DFT results

Within DFT (r2SCAN), Li3Zn2ScS5 [P3m1] is found to have a cell volume per atom of 17.7 Å^3/atom.

Within PBE+U, FeVO4 [I-4] is found to have a magnetization M of 0.00 Bohr magnetons per atom.

Experiment gives LiLa2RuO6 (P21/c) a volume of 12.20 Å³/atom (diffraction). Within hybrid DFT (HSE06), double perovskite LiLa2RuO6 is found to have a cell volume per atom of 12.3 Å^3/atom.

Within DFT (r2SCAN), CdAl2SeS3 [R-3m] is found to have a magnetization M of 0.00 Bohr magnetons per atom.

Within r²SCAN+U, Li2FeO3 [C2/c] is found to have a mass per unit volume of 3.92 g/cm3 and a formation energy with respect to competing phases of 8 meV atom⁻¹.

Within G₀W₀@r²SCAN, before the exciton, Rb3TaS4 [I-43m] is found to have a one-shot GW bandgap before subtracting the exciton binding energy of 4.62 eV.

When SrGa2Te4 (I4/mcm) is measured, the band gap is 0.93 eV (powder, 295 K, diffuse reflectance). SrGa2Te4 [I422] was studied in hybrid DFT (HSE06), where its theoretical lowest direct bandgap equals 1.36 eV.

Within hybrid DFT (HSE06), Li5CuSe3 [P3m1] is found to have a cell volume per atom of 17.3 Å^3/atom.